At the r2SCAN level, AsBO5Zn [P3_121] shows an electron effective mass of 0.35 m_0.

At the TASK level, AlClSe [Pmmn] (external pressure of 1.5 GPa) shows a theoretical direct band gap of 2.764 eV.

At the PET-MAD-S 1.6 (machine-learned potential) level, Nb2W2CN2 [P1] shows a formation energy of -0.5 eV/atom.

According to r2SCAN, InAu2Sb [P4/mmm] (+1% uniaxial strain along [100]) has a lattice parameter c of 5.720 angstrom, a crystallographic density Dx of 11.36 g/cm³, a mean distance to the closest neighbouring atom of 2.839 angstrom, a min. Au–1NN distance of 2.839 angstrom, a longest Au bond length in the first coordination shell of 2.860 angstrom and an average strain perpendicular to the loading direction of -0.424 %.

At the PBEsol level, BaSrSn2Cl12 (barium strontium tin chloride) [R-3m] shows a formation energy of -1.6 eV/atom.

At the HSE06+D3(BJ) level, C4H10Br2AuN10 [P-1] (remark: doubtful: the cells may be in different spin or electronic states, so their differences needn't come from the stated change) shows a theoretical Eg of 0.0 eV.

At the LDA level, Ti7Te (titanium telluride) [Fm-3m] (external pressure of 12 GPa) shows an electronic DOS in a window of about ±0.2 eV centered on the Fermi energy of 1.247 states/eV per atom.

At the r2SCAN level, Ge2PbSSe2 [Imm2] shows a theoretical direct band gap of 0.505 eV.

According to HSE06, Al6As6GaIn3Sb4 [C2] (uniaxial strain ∥ [100]: +1%) has a theoretical Eg of 1.4 eV.

According to r2SCAN, Al2AsGa4Sb5 [C2] ((001) in-plane biaxial strain of +0.5%) has a harmonic mean of the directional hole effective masses of 0.112 m_0, a ΔE vs. the undeformed cell of 0.443 meV/atom and a mean in-plane stress (negative in compression) of 0.547 GPa.

At the r2SCAN+rVV10 level, intermetallic Co2MnAl4 [I4mm] (remark: not the ground state; doubtful: it includes the strain energy of another functional's geometry) shows a formation energy of -0.1 eV/atom.

According to OFR2, intermetallic YPdMn [Pmma] (remark: not the ground state; doubtful) has a theoretical Eg of 0.0 eV.

According to r2SCAN, BiInSb2Te6 [C2] (C2 order with 58% unlike pairs) (remark: doubtful: it includes the strain energy of another functional's geometry) has a formation energy of -0.1 eV/atom.

At the TM level, intermetallic Pt7Pd [Fm-3m] ((001) in-plane biaxial strain of +2.25%) shows an electronic DOS in a window of about ±0.2 eV centered on the Fermi energy of 1.850 states/eV per atom, a ΔE vs. the undeformed cell of 9.777 meV/atom and a mean in-plane stress (negative in compression) of 4.128 GPa.

At the r2SCAN level, ZrNiGe4 [P4/mmm] shows an a-axis length of 3.818 angstrom, a lattice parameter c of 7.281 angstrom, a crystallographic density Dx of 6.891 g/cm³, a mean distance to the closest neighbouring atom of 2.516 angstrom, a min. Ge–1NN distance of 2.451 angstrom and a longest Ge bond length in the first coordination shell of 3.074 angstrom.

According to AM05, double perovskite strontium aluminum niobate has an electron effective mass of 0.85 m_0.

At the HLE16 level, Cu2CoI4 (copper cobalt iodide) [Fmm2] shows a harmonic mean of the directional hole effective masses of 1.163 m_0, a maximum atom-resolved spin moment of 2.273 μ_B and a median optical transition energy E_med of 5.059 eV.

At the PBEsol level, intermetallic Fe3MnPtNi7 [Pmmm] (remark: without LO-TO splitting) shows an ω_max(Γ) of 281 cm⁻¹.

At the r2SCAN+D4 level, cesium uranyl chloride (Cs2UO2Cl4) [C2/m] (+2.25% biaxial strain in (001), no Poisson relaxation) (remark: without LO-TO splitting) shows an ω_max(Γ) of 911 cm⁻¹. In the lab, unstrained Cs2UO2Cl4 (C2/m) shows a highest zone-centre phonon of 922 cm⁻¹ (infrared spectroscopy).

At the r2SCAN level, intermetallic Ca2Pt2Hg [Immm] (with the lattice vectors of Ca2Pt2Zn) shows a mean distance to the closest neighbouring atom of 2.750 angstrom and an average of the 4 shortest interatomic distances from the Hg site of 2.633 angstrom.

At the r2SCAN level, AlNi2Cu5 [C2/m] shows a min. Al–1NN distance of 2.481 angstrom and a longest Al bond length in the first coordination shell of 2.567 angstrom.

At the PET-OMat-S (machine-learned potential) level, Al5AsN3P [Imm2] ((010) in-plane biaxial strain of -0.5%) shows a ΔE vs. the undeformed cell of 0.367 meV/atom and a mean in-plane stress (negative in compression) of -0.820 GPa.

At the PBEsol level, intermetallic Ta2Ni2Zn3 [C2/m] shows a formation energy of -0.1 eV/atom.

According to r2SCAN, UFe3B2 (uranium iron boride) [P6/mmm] (+4.5% biaxial strain in (0001), no Poisson relaxation) has an electronic DOS in a window of about ±0.2 eV centered on the Fermi energy of 0.632 states/eV per atom, a ΔE vs. the undeformed cell of 78.95 meV/atom and a mean in-plane stress (negative in compression) of 24.06 GPa.

At the r2SCAN level, intermetallic NbMoAl6 [P4/mmm] shows an elastic modulus C33 of 287.5 GPa, an elastic modulus C44 of 109.9 GPa, a polycrystalline Poisson's ratio ν (Hill average) of 0.225, a longitudinal acoustic velocity (polycrystalline average) of 7.567 km/s, an aggregate shear-wave velocity VS of 4.508 km/s and a Debye temperature ΘD from the average sound velocity of 598.3 K.

According to HSE12, BCCu2In2Rh4 [I4/mmm] has an electronic DOS in a window of about ±0.2 eV centered on the Fermi energy of 0.162 states/eV per atom.

At the OFR2 level, AlB2N2As [P3m1] shows a reflectance R at λ = 589 nm of 22.30 %, a refractive index at 589 nm of 2.788, an imaginary refractive index (589 nm) of 0.046, a refractive index at 193 nm of 3.275 and an imaginary refractive index (193 nm) of 1.583.

At the PBEsol level, SrCoAl2 [P21/m] shows a compression modulus of 58 GPa.

At the PET-MAD-S 1.6 (machine-learned potential) level, C14H18Br2At2N2 [P-1] shows a mean atomic volume of 14 Å³ per atom.

According to PBEsol, Nb5W [Cmmm] has an electronic DOS in a window of about ±0.2 eV centered on the Fermi energy of 1.219 states/eV per atom.

At the HSE06 level, Ca4GeS3Te2 [C2] (uniaxial strain ∥ [100]: -1.6%) shows a mean atomic volume of 26 Å³ per atom.

At the GAM level, Ba2Bi2S7 (barium bismuth sulfide) [Imma] (remark: doubtful) shows an electronic DOS in a window of about ±0.4 eV centered on the Fermi energy of 0.297 states/eV per atom.